DFT-HSE06 predicts that a neutral vacancy on the Zn sublattice in Ca3ZnO4 (Cmmm, No. 65) (32-site supercell) has a calculated largest gap near E_F of 3.613 eV, a net magnetic moment of the simulation cell (spin only) of 2 μ_B and a maximum atom-resolved spin moment of 0.395 μ_B.
DFT-HSE06 gives Pb5SnSSe5 (P1, No. 1) a calculated largest gap near E_F of 0.646 eV and a calculated ε(lowest unoccupied) − ε(highest occupied) of 0.646 eV.
HSE03 predicts that a neutral vacancy on the O sublattice in SrRuCoO6 (P312, No. 149) (27-site supercell) has a calculated largest gap near E_F of 0.922 eV, a calculated ε(lowest unoccupied) − ε(highest occupied) of 0.922 eV, a net magnetic moment of the simulation cell (spin only) of 5 μ_B and a maximum atom-resolved spin moment of 1.371 μ_B.
DD-r²SCANH gives Na2CrF4 (P21/c) a calculated largest gap near E_F of 6.668 eV, a calculated ε(lowest unoccupied) − ε(highest occupied) of 6.668 eV and a maximum atom-resolved spin moment of 3.364 μ_B.
DFT-HSE06 predicts that a Ca-on-Hg substitution in cinnabar-type mercury telluride (1/12 substitution) has a calculated largest gap near E_F of 1.121 eV and a calculated ε(lowest unoccupied) − ε(highest occupied) of 1.121 eV. As measured, undoped HgTe (phase not stated) has a band gap of 0.0 eV (zero-gap material).
DFT-r2SCAN predicts that a Sb-on-P substitution in silver thiophosphate (Pmn21, No. 31) (1/4 substitution) has a calculated largest gap near E_F of 1.118 eV and a calculated ε(lowest unoccupied) − ε(highest occupied) of 1.118 eV. Experiment gives undoped Ag3PS4 (Pmn21) a band gap of 2.43 eV (powder, diffuse reflectance).
DD-r²SCANH gives a neutral vacancy on the P sublattice (next to 1 Ga and 3 In) in In5GaP6 (C222, No. 21) (24-site supercell) a calculated largest gap near E_F of 0.642 eV and a calculated ε(lowest unoccupied) − ε(highest occupied) of 0.000 eV.
GW (G0W0 from r²SCAN) predicts that MgIn2GeO6 (R3, No. 146) has a calculated largest gap near E_F of 3.679 eV and a calculated ε(lowest unoccupied) − ε(highest occupied) of 3.679 eV.
DD-r²SCANH predicts that a vanadium-on-As substitution (site 3 of 4) in AsS2 (P21, No. 4) (1/8 substitution) has a calculated largest gap near E_F of 1.536 eV, a calculated ε(lowest unoccupied) − ε(highest occupied) of 1.536 eV, a net magnetic moment of the simulation cell (spin only) of 2 μ_B and a maximum atom-resolved spin moment of 1.931 μ_B.
DFT-HSE06 gives a P-on-S substitution (site 1 of 2) in ordered CdS0.6Se0.4 (Immm, No. 71) (1/9 substitution) a calculated largest gap near E_F of 0.500 eV and a calculated ε(lowest unoccupied) − ε(highest occupied) of 0.000 eV.
DD-RSH-CAM gives Se substituting for O (next to 2 Ba and 4 Sr) in BaSr4O5 (C2/m) (6.67% Se) a calculated largest gap near E_F of 5.190 eV and a calculated ε(lowest unoccupied) − ε(highest occupied) of 5.190 eV.
CAM-B3LYP gives a neutral vacancy on the Te sublattice in Mg2CdTeO6 (R3, No. 146) (40-site supercell) (remark: doubtful) a calculated largest gap near E_F of 5.411 eV.
DFT-HSE06 gives rhombohedral antimony telluride (R-3m, No. 166) a calculated largest gap near E_F of 0.451 eV and a calculated ε(lowest unoccupied) − ε(highest occupied) of 0.451 eV. Experiment gives Sb2Te3 (R-3m) a band gap of 0.3 eV (rhombohedral).
DFT-HSE06 gives Ge substituting for As in BaZrAs2O8 (C2/m) (1 in 8) a calculated largest gap near E_F of 3.286 eV, a calculated ε(lowest unoccupied) − ε(highest occupied) of 2.598 eV, a net magnetic moment of the simulation cell (spin only) of 1 μ_B and a maximum atom-resolved spin moment of 0.795 μ_B.
HSE06+D3(BJ) predicts that a P-on-As substitution (site 1 of 3) in ScAs3S6 (P21/m, No. 11) (1/12 substitution) (remark: doubtful: the cells may differ in a second way, such as a distortion that only some of them made, so their differences needn't come from the stated change) has a calculated largest gap near E_F of 1.272 eV and a calculated ε(lowest unoccupied) − ε(highest occupied) of 1.272 eV.
SCAN0 gives a Ni-on-Cu substitution in YCuOSe (P4/nmm, No. 129) (1/8 substitution) (remark: doubtful: the run may have ended in a false, metastable or unconverged electronic or spin state) a calculated largest gap near E_F of 1.358 eV and a calculated ε(lowest unoccupied) − ε(highest occupied) of 0.000 eV. In experiments on undoped YCuOSe (P4/nmm), the optical gap is 2.58 eV (polycrystal, bulk sample).
HLE16 predicts that a Sb-on-Te substitution in ordered Hg0.5Zn0.5Te (I-42d, No. 122) (1/16 substitution) has a calculated largest gap near E_F of 0.753 eV and a calculated ε(lowest unoccupied) − ε(highest occupied) of 0.000 eV.
DFT-HSE06 gives a neutral As-on-Al antisite (site 1 of 3) in Ga4Al3P4As3 (Imm2, No. 44) (28-site supercell) a calculated largest gap near E_F of 0.211 eV and a calculated ε(lowest unoccupied) − ε(highest occupied) of 0.000 eV.
DFT-r2SCAN gives Cd2ZnS2Se (R3) a calculated largest gap near E_F of 1.404 eV and a calculated ε(lowest unoccupied) − ε(highest occupied) of 1.404 eV.
DSH gives a neutral Te vacancy (site 2 of 2) in CdHgTe2 (P21/c) (32-atom cell) a calculated largest gap near E_F of 1.449 eV and a calculated ε(lowest unoccupied) − ε(highest occupied) of 1.449 eV.
DFT-HSE06 gives RbScSe2O6 (P63mc, No. 186) a calculated largest gap near E_F of 6.010 eV and a calculated ε(lowest unoccupied) − ε(highest occupied) of 6.010 eV. When it is measured, the optical gap is 4.9 eV (298 K, UV-vis diffuse reflectance).
DD-r²SCANH gives a neutral Sr vacancy in SrCaNI (P-6m2) (32-atom cell) a calculated largest gap near E_F of 1.482 eV, a net magnetic moment of the simulation cell (spin only) of 2 μ_B and a maximum atom-resolved spin moment of 0.461 μ_B.
r²SCANh gives a neutral Sn-on-S antisite in RaAg2SnS4 (I222, No. 23) (32-site supercell) (remark: doubtful) a calculated largest gap near E_F of 0.581 eV.
DFT-HSE06 predicts that an In-on-Ca substitution (site 1 of 2) in Ca2ZnTeO6 (R3, No. 146) (1/6 substitution) has a calculated largest gap near E_F of 2.597 eV and a calculated ε(lowest unoccupied) − ε(highest occupied) of 0.000 eV.
r²SCAN+rVV10 predicts that a Bi-on-Se substitution in zinc gallium selenide (P-42m, No. 111) (1/16 substitution) has a calculated largest gap near E_F of 0.435 eV and a calculated ε(lowest unoccupied) − ε(highest occupied) of 0.435 eV. Experimentally, undoped ZnGa2Se4 (defective stannite, I-42m) has a band gap of 2.44 eV (single crystal, 0 K, temperature-dependent optical absorption).
mTASK predicts that O substituting for F in NaSrGaF6 (P312) (16.7% O) (remark: doubtful) has a calculated largest gap near E_F of 4.602 eV.
DD-RSH-CAM gives CdZn2O3 (Cc) a calculated largest gap near E_F of 2.639 eV and a calculated ε(lowest unoccupied) − ε(highest occupied) of 2.639 eV.
rVV10 predicts that 3R-molybdenum disulfide (R3m, No. 160) has a calculated largest gap near E_F of 0.832 eV and a calculated ε(lowest unoccupied) − ε(highest occupied) of 0.832 eV.
r²SCAN+D3(BJ)+SOC gives a Zn-on-Ag substitution in AgNCO (Cmcm, No. 63) (Zn doping level: 12.5%) a calculated largest gap near E_F of 1.833 eV and a calculated ε(lowest unoccupied) − ε(highest occupied) of 0.000 eV. Experiment gives undoped AgNCO (Cmcm) an optical gap of 4.0 eV (optical).
SCAN+rVV10 gives Cs2CuBrCl6 (I4/mmm, No. 139) a calculated largest gap near E_F of 1.423 eV and a calculated ε(lowest unoccupied) − ε(highest occupied) of 0.768 eV.
DFT-r2SCAN gives a neutral Al-on-Sb antisite (next to 2 Al and 2 In) in ordered In0.75Al0.25Sb (C2, No. 5) (48-site supercell) a calculated largest gap near E_F of 0.413 eV and a calculated ε(lowest unoccupied) − ε(highest occupied) of 0.000 eV.
DFT-HSE06 gives a Cd-on-In substitution (site 2 of 2) in In2GaP3 (P21, No. 4) (1/8 substitution) a calculated largest gap near E_F of 1.365 eV and a calculated ε(lowest unoccupied) − ε(highest occupied) of 0.000 eV.